DFT results

SOGGA run on In4P3Sb (Amm2) finished: lowest zone-centre optic mode frequency (negative when imaginary) = 32.28 1/cm
PBEsol run on Ni2AuIn3 (Cmmm) finished: mean atomic volume = 18.4 Å³/atom
PBEsol run on As2 Ba1 Rh2 (No. 139), fixed BaRh2P2 cell finished: density of states within about 0.2 eV of the Fermi energy = 0.522 states/eV per atom
HSE12 run on O5 Sc2 Ti1 (No. 36) finished: mean atomic volume = 12.4 Å³/atom
PET-MAD-S 1.6 (machine-learned potential) run on Ba1 Bi1 F1 Mg1 (No. 129), +2% biaxial strain parallel to (001), zero out-of-plane strain finished: energy relative to the unstrained structure = 5.901 meV atom⁻¹, average in-plane stress (σxx + σyy)/2 (tensile > 0) = 1.682 GPa
AM05 run on Si-III, under uniaxial strain of +2.4% in the [111] direction, other dimensions fixed finished: computed bandgap = 0.00 eV [measured: unstrained Si (Ia-3): band gap = 0.03 eV (far-infrared transmission)]
r²SCAN run on YNi2Ge (R-3m) finished: formation energy from the elements = -0.58 eV per atom
r²SCAN run on Pb2SnSTe2 (P-3m1) finished: mean atomic volume = 31.1 Å³/atom